{"formula": "WPt3", "sg": "Pmmn", "case": "(101) surface", "xc": "DFT (r2SCAN)", "surface energy per unit area [J m-2]": 2.34}
{"formula": "Al2O3", "sg": "P21/c", "xc": "DFT (r2SCAN)", "D_calc [g/cm³]": 3.66, "energy relative to competing phases [meV atom⁻¹]": 36, "E_coh [eV per atom]": 6.41, "observed": "Al2O3 (phase not stated): cohesive energy = 3081.9 kJ/mol (atomization enthalpy from thermochemical formation enthalpies); Al2O3 (α-Al2O3, R-3c): density = 3.986 g/cm³ (298 K, X-ray density)"}
{"formula": "ordered SrHf0.5Ti0.5O3", "sg": "Pc", "case": "(001)-oriented surface", "xc": "DFT (r2SCAN)", "surface energy per unit area [J m-2]": 1.45}
{"formula": "Ru2Ta3O10", "sg": "P42/mnm", "case": "(110)-oriented surface", "xc": "DFT (r2SCAN)", "electron work function [eV]": 5.35}
{"formula": "L12 VPt3", "case": "no spin", "xc": "DFT (r2SCAN)", "formation energy from the elements [eV per atom]": -0.41, "observed": "VPt3 (I4/mmm): formation enthalpy = -110 kJ/mol (direct synthesis calorimetry at 1473 K)"}
{"formula": "GaWTe3", "sg": "P3", "xc": "hybrid DFT (HSE06)", "calculated minimum vertical gap between the valence and conduction bands [eV]": 1.44, "calculated band gap including spin-orbit coupling [eV]": 0.99}
{"formula": "Be20PoS19", "sg": "I-4", "xc": "DFT (r2SCAN)", "volume [Å³ per atom]": 14.9}
{"formula": "rock-salt CaO", "sg": "Fm-3m", "xc": "hybrid DFT (HSE06)", "remark": "or more", "smallest HSE06-calculated vertical energy difference between the electron band and the next band near the CB edge [eV]": 3}